DFT results

Calculations on Pd3Sn in P-6m2 with DFT-PBE yield a calculated band gap of 0.00 eV.
With DFT (LDA), we obtain for Bi$_{7}$As$_{3}$ in Cm (under biaxial strain of -1% in the (010) plane) a calculated band gap of 0.00 eV.
Calculations on BiScAl$_{2}$O$_{6}$ in R3 with DFT-HSE06 yield a calculated band gap of 4.13 eV.
With DFT-PBEsol, we obtain for GaInO$_{3}$ in R32 a calculated band gap of 1.60 eV. Experiment gives GaInO3 (β-Ga2O3 type, C2/m) a band gap of 3.3 eV (approximate).
Calculations on cubic SrTiO3 in Pm-3m with DFT (LDA) yield a calculated band gap of 1.80 eV. As measured, it has a band gap of 3.2 eV (cubic perovskite).
Calculations on ilmenite-type lithium metaarsenate with HSE06@PBE yield a calculated band gap of 5.78 eV.
With DFT-PBEsol, we obtain for ScCu$_{2}$GaO$_{4}$ in P312 a calculated band gap of 1.61 eV.
Calculations on LiRu$_{3}$S$_{6}$ in P-3m1 with DFT (LDA) yield a calculated band gap of 0.00 eV.
Calculations on PbSnSSe in R3m (+6.75% shear strain between [1-100] and [0001]) with DFT-PBEsol (remark: doubtful: the gap is so narrow that the bands may be crossed or inverted) yield a calculated band gap of 0.07 eV.
With GW (G0W0@LDA), we obtain for NaI (sodium iodide) in Fm-3m (uniaxial [111] strain of -1.5%) a calculated band gap of 5.58 eV. Measurements on unstrained NaI (Fm-3m) find a band gap of 5.86 eV.
With DFT-r2SCAN, we obtain for Ba2TiMoO6 in Fm-3m, #225 (at the lattice parameters of Pb2TiMoO6) a calculated band gap of 0.00 eV.
Calculations on SiSn in Cm (+2% biaxial strain in the (001) plane) with PBE0 (remark: doubtful: the step to a band edge, which was taken from another method's bands, may not hold here) yield a calculated band gap of 1.10 eV.
Calculations on TiSi$_{3}$O$_{8}$ in P-4m2 (ordered, space group Pmm2) with DFT-PBEsol yield a calculated band gap of 4.27 eV.
With HSE06@PBE, we obtain for GeSiO4 in C2 a calculated band gap of 6.08 eV.
Calculations on Al$_{4}$P$_{3}$As in Cm (in the Ga$_{4}$P$_{3}$As lattice) with DFT-HSE06 yield a calculated band gap of 2.20 eV.
With r2SCAN+rVV10, we obtain for GaCdInO4 in R3m (at 7.5 GPa) a calculated band gap of 1.34 eV.
Calculations on GaAl$_{2}$N$_{3}$ in P3m1 (shear strain of +4.5% between the [11-20] and [1-100] directions) with PBEsol+D3 yield a calculated band gap of 2.74 eV. In experiments on GaAl2N3 (alloy, P63mc), the band gap is 4.87 eV (film, optical transmittance and reflectance).
With DFT-PBE, we obtain for Pd$_{3}$Pb$_{2}$S$_{2}$ in R-3m (uniaxial [11-20] strain of -2%) a calculated band gap of 0.00 eV.
With DFT (LDA), we obtain for In2Ag3Sn2 in C2/m a calculated band gap of 0.00 eV.
With vdW-DF-cx, we obtain for NaYIr$_{5}$Au$_{5}$ in Cmm2 a calculated band gap of 0.00 eV.
With PBEsol+D3, we obtain for wurtzite AlP in P63mc a calculated band gap of 1.82 eV. When AlP (F-43m) is measured, the band gap is 2.43 eV.
With HSE06@PBE, we obtain for defect chalcopyrite CdGa2Se4 in I-4 (-2% biaxial strain in the (001) plane) a calculated band gap of 2.25 eV. Measurements on unstrained CdGa2Se4 (I-4) find a band gap of 2.43 eV.
Calculations on HfSiGeO$_{6}$ in P2 with DFT (LDA) yield a calculated band gap of 4.13 eV.
With DFT-HSE06, we obtain for ScAlN$_{2}$ in R-3m a calculated band gap of 1.94 eV.